Simulation summary

[hybrid DFT (HSE06)] trigonal InGe₂SbTe₅ (space group P3m1): calculated minimum direct band gap = 0.716 eV
[DFT (PBE)] trigonal ordered Cd₀.₅Zn₀.₅S (space group P3m1), under uniaxial strain of +3% in the [11-20] direction: calculated minimum direct band gap = 1.232 eV
[HSE06@PBE] orthorhombic GeZrO₄ (space group Cmmm): calculated minimum direct band gap = 3.067 eV
[DFT (PBE)] paratellurite (TeO₂), ε = -3.6% along [110], all other strain components zero: calculated minimum direct band gap = 2.641 eV; vs observed: unstrained TeO2 (alpha-TeO2 (paratellurite), P41212): smallest direct gap = 3.79 eV (powder, diffuse reflectance spectroscopy)